Calculated properties

Compound & Symmetry & Case & Functional & Remark & Bulk resistivity at room temperature [μΩ-cm] & experiment \\
\hline
Cu3Al5 & P2/m & - & PBEsol & - & 6.6 & - \\
Y2ScIn2 & Immm & - & PBEsol & - & 69.5 & - \\
orthorhombic MoP$_{2}$ (molybdenum diphosphide) & #36 & - & PBEsol & doubtful & 41.0 & resistivity = 25.78 μΩ cm (orthorhombic Cmc21, single crystal, 300 K, four-probe resistivity) \\
HfZrSn & I4mm & - & PBEsol & - & 43.3 & - \\
hexagonal WNi$_{3}$ & #194 & on the lattice of WIr3 & PBEsol & - & 65.4 & - \\
AlB2 & P6/mmm & - & PBEsol & - & 3.6 & - \\
orthorhombic Ru$_{2}$RhNiAl$_{4}$ & #25 & - & r2SCAN & - & 5.2 & - \\
orthorhombic Pt$_{3}$Zn & #65 & - & PBEsol & - & 6.4 & - \\